First-principles data

Task: estimate the HISS result for Al2GeTe [I-42d].
Answer: calculated max. energy gap near EF 1.857 eV and calculated ε(lowest unoccupied) − ε(highest occupied) 1.857 eV

Task: estimate the HSE06+D3(BJ) result for Cl substituting for Se in skippenite (Bi2Se2Te) [R-3m] (1 in 14) (remark: doubtful: the k-mesh, or the interpolation on it, may be too coarse).
Answer: calculated max. energy gap near EF 1.136 eV
Measurements on undoped Bi2Se2Te (alloy, R-3m) find a band gap of 0.25 eV (ARPES at 10-80 K).

Task: estimate the HSE06+D3(BJ) result for a neutral zinc antisite on the tin site (ZnSn) (site 3 of 3) in Zn2Sn3CdO6 [Cm] (24-atom cell).
Answer: calculated max. energy gap near EF 1.765 eV and calculated ε(lowest unoccupied) − ε(highest occupied) 1.765 eV

Task: estimate the HSE06 result for oxygen at the nitrogen position (ON) (site 1 of 2) in Al6N2P3As [Cm] (1 in 6) (remark: doubtful).
Answer: calculated max. energy gap near EF 0.527 eV

Task: estimate the r2SCAN-L result for SnGe5Si8 [Cm].
Answer: calculated max. energy gap near EF 0.471 eV and calculated ε(lowest unoccupied) − ε(highest occupied) 0.471 eV

Task: estimate the r2SCAN result for chlorine at the sulfur position (ClS) (site 1 of 5) in Zn5Cd2S5Te2 [R3m] (1 in 15).
Answer: calculated max. energy gap near EF 0.579 eV and calculated ε(lowest unoccupied) − ε(highest occupied) 0.000 eV

Task: estimate the MS0 result for Zn2Cd2S3Se [Fmm2].
Answer: calculated max. energy gap near EF 1.735 eV and calculated ε(lowest unoccupied) − ε(highest occupied) 1.735 eV

Task: estimate the HSE06 result for PbO [P6_3mc].
Answer: calculated max. energy gap near EF 2.381 eV and calculated ε(lowest unoccupied) − ε(highest occupied) 2.381 eV
When PbO (α-PbO litharge, tetragonal, P4/nmm) is measured, the band gap is 1.92 eV.

Q: What does LDA give for a neutral Cu-on-Te antisite in Cu3VSe2Te2 [Cmm2] (32-atom cell)?
A: The calculated max. energy gap near EF is 0.396 eV and the calculated ε(lowest unoccupied) − ε(highest occupied) is 0.000 eV.

Q: What does HSE12 give for Al2Ga5Sb7 [R3m]?
A: The calculated max. energy gap near EF is 1.199 eV and the calculated ε(lowest unoccupied) − ε(highest occupied) is 1.199 eV.

Task: estimate the MS0 result for neutral interstitial gallium (Ga_i) in Al3Ga5P3As5 [P3m1] (48-atom cell).
Answer: calculated max. energy gap near EF 1.220 eV and calculated ε(lowest unoccupied) − ε(highest occupied) 0.000 eV

Q: What does DD-r2SCANH give for a neutral bromine antisite on the iodine site (BrI) in KIBr6 [C2/m] (40-atom cell) (remark: doubtful: the step to a band edge, which was taken from another method's bands, may not hold here)?
A: The calculated max. energy gap near EF is 3.035 eV and the calculated ε(lowest unoccupied) − ε(highest occupied) is 3.035 eV.